DFT results

DFT-r2SCAN predicts that β-CuCNS (P6_3mc) (+5.4% shear strain between [0001] and [1-100]) (remark: without LO-TO splitting) has an ω_max(Γ) of 2205 1/cm. In the lab, unstrained CuCNS (3-layer polytype, R3m) shows a highest zone-centre phonon of 2173 cm⁻¹ (powder, Raman).

DFT-PBEsol predicts that CaLaCu2As2 (P-3m1) (remark: without LO-TO splitting) has an ω_max(Γ) of 239 1/cm.

vdW-DF3-opt1 gives AgZnGe (F-43m) (remark: without LO-TO splitting) an ω_max(Γ) of 167 1/cm.

DFT-PBEsol gives SrAgPt2Sn (I-4m2) (remark: without LO-TO splitting) an ω_max(Γ) of 162 1/cm.

DFT-r2SCAN predicts that Al3GaC2O2 (Fmm2) (+1.6% uniaxial strain along [010], other dimensions held) (remark: without LO-TO splitting) has an ω_max(Γ) of 820 1/cm.

SevenNet-0 (machine-learned potential) predicts that ordered MgS0.8Te0.2 (I-4m2) (+0.75% biaxial strain in the (001) plane) (remark: without LO-TO splitting) has an ω_max(Γ) of 336 1/cm.

DFT-HSE06 predicts that BaAuCd3 (I4mm) (remark: without LO-TO splitting) has an ω_max(Γ) of 119 1/cm.

DFT-r2SCAN predicts that zinc telluride (+1.5% uniaxial strain along [111]) (remark: without LO-TO splitting) has an ω_max(Γ) of 175 1/cm. When unstrained ZnTe (zinc blende, F-43m) is measured, the highest zone-centre phonon is 177 cm⁻¹ (single crystal, 300 K, off-resonance Raman).

DFT-r2SCAN gives alpha-cristobalite germanium(IV) oxide (P4_12_12) (+2.25% uniaxial strain along [100], other dimensions held) (remark: without LO-TO splitting) an ω_max(Γ) of 955 1/cm. When unstrained GeO2 (rutile-type, P42/mnm) is measured, the highest zone-centre phonon is 873 cm⁻¹ (300 K, micro-Raman spectroscopy).

HISS predicts that MoNi (P4/nmm) (on the lattice of TaNi) (remark: without LO-TO splitting) has an ω_max(Γ) of 179 1/cm.

PET-MAD-S 1.6+D3(BJ) (machine-learned potential) gives MgCd3S2Te2 (Cm) (remark: without LO-TO splitting) an ω_max(Γ) of 342 1/cm.

DFT-PBEsol gives GaAlB3N5 (R3m) (at 20 GPa) (remark: without LO-TO splitting) an ω_max(Γ) of 1285 1/cm.

PET-OMAD-S (machine-learned potential) gives Pb2SbBr (R-3m) (remark: without LO-TO splitting) an ω_max(Γ) of 111 1/cm.

GAM predicts that copper trifluoride (P6_322) (-3% biaxial strain in the (10-10) plane) (remark: without LO-TO splitting) has an ω_max(Γ) of 482 1/cm.

SevenNet-l3i5 (machine-learned potential) gives Ti5NbN6 (P-3m1) (remark: without LO-TO splitting) an ω_max(Γ) of 630 1/cm.

PET-OMAD-S (machine-learned potential) predicts that WPd3 (I4/mmm) (+2% uniaxial strain along [110]) (remark: without LO-TO splitting) has an ω_max(Γ) of 220 1/cm.